Calculated properties

BLYP run on TiN finished: volume = 9.9 Å3/atom [experiment: volume 9.51 Å³/atom (diffraction)]
mBJ run on Pb2BiNbO6 in Pmm2, at 4 GPa (remark: doubtful) finished: reciprocal of the direction-averaged inverse hole effective mass = 1.437 mₑ
DFT-PBEsol run on rhombohedral ordered Ge0.25Si0.75 in R3m, #160, at a pressure of 2 GPa finished: lowest Γ-point phonon frequency excluding acoustic modes (imaginary reported as negative) = 84.74 cm-1
rSCAN run on WC-type NbN, biaxial ε∥ = -1%, (0001) plane finished: computed VBM–CBM gap = 0.00 eV [experiment: unstrained NbN (phase not stated): band gap 0 eV (a metal, no gap)]
PET-OMat-S (machine-learned potential) run on trigonal Ti2ZrN3 in P-3m1, #164, P3m1-ordered, unlike-pair fraction 33% finished: volume = 10.5 Å3/atom
DFT-PBEsol run on fluoroperovskite CaCsF3, biaxial ε∥ = -2%, (001) plane finished: volume = 17.5 Å3/atom
DFT (LDA) run on WSSe, sheet finished: VBM depth below vacuum = 5.61 eV
PET-OMat-S (machine-learned potential) run on tetragonal Ga2HgS4 in I-4, #82, in the HgGa2Se4 lattice finished: Voigt–Reuss–Hill shear modulus = 18.85 GPa, modulus of elasticity (Hill average) = 43.99 GPa, elastic tensor component C11 = 38.34 GPa, elastic tensor component C12 = 10.94 GPa, elastic tensor component C13 = 14.45 GPa, elastic tensor component C33 = 42.64 GPa
DFT-PBE run on rhombohedral Bi in R-3m finished: calculated density = 9.420 g cm⁻³, mean distance to the closest neighbouring atom = 3.108 angstrom, lattice parameter a = 4.585 angstrom, lattice parameter c = 12.14 angstrom, average nearest-neighbor distance at the 3-coordinate Bi site = 3.108 angstrom [experiment: density 9.8 g/cm³ (native bismuth), a = 4.55, c = 11.862 Å (α, rhombohedral, hexagonal axes)]
PET-MAD-S 1.6+D3(BJ) (machine-learned potential) run on In3Ga2AlP6 in P3m1, +1.2% biaxial strain in the (0001) plane finished: volume = 23.1 Å3/atom
r2SCAN+D3(BJ) run on monoclinic GaCuI4 in P2/m, #10, at a pressure of 6 GPa finished: volume = 26.4 Å3/atom [experiment: GaCuI4 (I-4) at ambient pressure: volume 35.91 Å³/atom (diffraction)]
DFT-r2SCAN run on monoclinic GaInTeSe in P2/m, #10, at a pressure of 3 GPa finished: lattice parameter a = 6.996 angstrom, unit cell dimension b = 4.159 angstrom, lattice parameter c = 10.03 angstrom, calculated density = 6.678 g cm⁻³, mean distance to the closest neighbouring atom = 2.843 angstrom, minimum distance from Se to its nearest neighbors = 2.813 angstrom
DFT (LDA) run on trigonal Mo2WNbS8 in P3m1, #156, biaxial ε∥ = +0.75%, (0001) plane (remark: doubtful: the average over energy may be far from the value at the Fermi level itself, and can even change the other way) finished: average DOS within approximately ±0.4 eV of the Fermi level = 0.189 states/eV per atom
PBE0@PBE run on WMoO6 in Cmcm, Cmcm order with 67% unlike pairs finished: computed VBM–CBM gap = 2.44 eV
MACE-MPA-0 (machine-learned potential) run on hexagonal SiC in P6_3/mmc, #194 finished: volume = 9.1 Å3/atom [experiment: SiC (R3m): volume 10.35 Å³/atom (diffraction)]
DFT-r2SCAN run on orthorhombic ordered Mg0.25Cd0.75F2 in Immm, #71 finished: computed VBM–CBM gap = 3.99 eV
MACE-MPA-0 (machine-learned potential) run on hexagonal CoRu2Ir in P-6m2, #187 finished: E_f = 0.07 eV per atom
DFT-PBE run on orthorhombic CdSnSSe in Pmm2, #25 finished: reciprocal of the direction-averaged inverse hole effective mass = 0.712 mₑ
DFT-PBE run on SnSe, sheet, both in-plane lattice constants changed by +1% finished: electron affinity χ = 3.43 eV
DFT-HSE06 run on tetragonal ordered Zr0.5Ti0.5O2 in P-4m2, #115 finished: computed VBM–CBM gap = 3.96 eV [experiment: Zr0.5Ti0.5O2 (alloy, Pbcn): band gap 3.65 eV (diffuse reflectance at room temperature)]
DFT-PBEsol run on rhombohedral Cs2GeCl3I3 in R3m, #160, +1.5% [0001] uniaxial strain finished: volume = 37.0 Å3/atom
DFT-HSE06 run on orthorhombic NbTaO5 in Pmm2, #25 finished: computed smallest direct gap = 3.976 eV
DFT-r2SCAN run on ZrTa2C3 in P-3m1, +1.6% uniaxial strain along [0001] (remark: without LO-TO splitting) finished: highest optical phonon frequency at Γ = 649 cm-1
MACE-MPA-0 (machine-learned potential) run on orthorhombic ZnAuSc2Ge2 in Pmm2, #25 finished: lowest Γ-point phonon frequency excluding acoustic modes (imaginary reported as negative) = 38.24 cm-1
PBE+D3(BJ) run on face-centered tetragonal In finished: average DOS within approximately ±0.2 eV of the Fermi level = 0.447 states/eV per atom, mean carrier speed at the Fermi energy = 14.94 10⁵ m/s
DFT (LDA) run on hexagonal Pt4GeV in P-6m2, #187 finished: net magnetic moment μ = 0.18 μB per atom
LDA+U run on theophrastite (H2NiO2), at a pressure of 0.5 GPa finished: net magnetic moment μ = 0.40 μB per atom
DFT-r2SCAN run on monoclinic Al8ZrCa in C2/m, #12 finished: calculated density = 2.973 g cm⁻³, mean distance to the closest neighbouring atom = 2.727 angstrom, lattice parameter a = 12.91 angstrom, unit cell dimension b = 4.512 angstrom, lattice parameter c = 7.068 angstrom, cell angle beta (conventional cell) = 109.6 deg
DFT-PBEsol run on monoclinic ZnNiS2 in C2/m, #12 finished: volume = 15.7 Å3/atom
MACE-MPA-0 (machine-learned potential) run on Zn3S2Se in I-4m2 finished: E_f = -0.78 eV per atom
WC run on orthorhombic InCuAgPt in Pmmm, #47 finished: average DOS within approximately ±0.2 eV of the Fermi level = 0.386 states/eV per atom, mean carrier speed at the Fermi energy = 7.528 10⁵ m/s
DFT-PBE run on vacancy-ordered double perovskite MoCs2Cl6 finished: net magnetic moment μ = 0.22 μB per atom